Computed values

crystal & symmetry & system & theory & result & experiment \\
\hline
MoWO6 & - & free-standing 2D crystal & DFT (PBE) & a-axis lattice constant 3.724 Å; b-axis length 3.853 Å; ⟨d_NN⟩ 1.786 Å; vertical height h between the lowest and highest atoms 6.438 Å & - \\
TaTiO4 & Cmmm, orthorhombic & at 5 GPa & DFT (PBEsol) & a-axis lattice constant 6.581 Å; b-axis length 6.703 Å; c-axis lattice parameter 2.963 Å; density 7.439 g/cm3; ⟨d_NN⟩ 1.980 Å; d_min(O–first shell) 1.975 Å & - \\
Pb5S3Te2 & R-3m & - & DFT (PBEsol) & a-axis lattice constant 4.323 Å; c-axis lattice parameter 52.90 Å; density 8.071 g/cm3; ⟨d_NN⟩ 3.034 Å & - \\
AlNbO4 & Pnc2 & - & DFT (PBEsol) & a-axis lattice constant 4.825 Å; b-axis length 4.603 Å; c-axis lattice parameter 5.449 Å; density 5.046 g/cm3; ⟨d_NN⟩ 1.886 Å; d_min(Al–first shell) 1.847 Å & - \\
Fe3SeO6 & P-1, triclinic & - & PBE+U & a-axis lattice constant 6.058 Å; b-axis length 6.063 Å; c-axis lattice parameter 6.112 Å & - \\
CuLaOSe & P4/nmm, tetragonal & (001) in-plane biaxial strain of -2.4% & DFT (PBEsol) & a-axis lattice constant 3.920 Å; c-axis lattice parameter 8.892 Å; density 7.228 g/cm3; ⟨d_NN⟩ 2.405 Å; d_min(Cu–first shell) 2.473 Å; longest Cu–neighbour distance in the first coordination sphere 2.473 Å & unstrained CuLaOSe (P4/nmm): a = 4.067, c = 8.797 Å (powder, X-ray diffraction) \\
ZnNi2O4 & Fd-3m & -1% biaxial strain in the (111) plane & DFT (PBEsol) & a-axis lattice constant 8.132 Å; density 6.097 g/cm3; ⟨d_NN⟩ 1.925 Å; d_min(Zn–first shell) 1.946 Å; longest Zn–neighbour distance in the first coordination sphere 1.957 Å; (111) out-of-plane strain 1.004 % & - \\
Al2PAs & P3m1, trigonal & - & DFT (PBEsol) & a-axis lattice constant 3.934 Å; c-axis lattice parameter 6.464 Å; density 3.065 g/cm3; ⟨d_NN⟩ 2.395 Å & - \\
Cd6SeTe5 & P3m1 & - & DFT (PBEsol) & a-axis lattice constant 4.530 Å; c-axis lattice parameter 22.17 Å; density 5.863 g/cm3; ⟨d_NN⟩ 2.757 Å & - \\
W3NbS5Se3 & Pm, monoclinic & - & PBE+D3(BJ) & a-axis lattice constant 5.600 Å; b-axis length 3.234 Å; c-axis lattice parameter 12.30 Å; density 7.766 g/cm3; ⟨d_NN⟩ 2.448 Å; β (conventional cell) 90.60 ° & - \\
V2Nb3TaC6 & C2/m, monoclinic & +0.8% uniaxial strain parallel to [010] & DFT (PBEsol) & a-axis lattice constant 10.15 Å; b-axis length 3.108 Å; c-axis lattice parameter 8.694 Å; density 8.473 g/cm3; ⟨d_NN⟩ 2.137 Å; d_min(Nb–first shell) 2.173 Å & - \\
Al4C2Ge & R3m, rhombohedral & at 3 GPa & DFT (PBE) & a-axis lattice constant 3.202 Å; c-axis lattice parameter 33.50 Å; density 3.426 g/cm3; ⟨d_NN⟩ 2.118 Å; d_min(C–first shell) 1.877 Å; longest C–neighbour distance in the first coordination sphere 2.120 Å & - \\
Ba4KSb3O & I4/mcm, tetragonal & +1% uniaxial strain parallel to [001] & DFT (PBE) & a-axis lattice constant 8.932 Å; c-axis lattice parameter 17.00 Å; density 4.747 g/cm3; ⟨d_NN⟩ 2.895 Å; d_min(O–first shell) 2.576 Å; longest O–neighbour distance in the first coordination sphere 2.576 Å & unstrained Ba4KSb3O (I4/mcm): a = 8.824, c = 16.594 Å \\
Mo4Nb2WNi & P4/mmm, tetragonal & (001) in-plane biaxial strain of +1.5% & DFT (PBE) & a-axis lattice constant 4.552 Å; c-axis lattice parameter 6.215 Å; density 10.47 g/cm3; ⟨d_NN⟩ 2.754 Å; d_min(W–first shell) 2.752 Å; longest W–neighbour distance in the first coordination sphere 2.752 Å & - \\
AlGaCu2O4 & P-3m1, trigonal & - & DFT (PBE) & a-axis lattice constant 2.948 Å; c-axis lattice parameter 11.48 Å; density 5.529 g/cm3; ⟨d_NN⟩ 1.898 Å & - \\
LaWAs3 & R-3c & - & DFT (PBEsol) & a-axis lattice constant 7.234 Å; c-axis lattice parameter 14.70 Å; density 8.191 g/cm3; ⟨d_NN⟩ 2.598 Å & - \\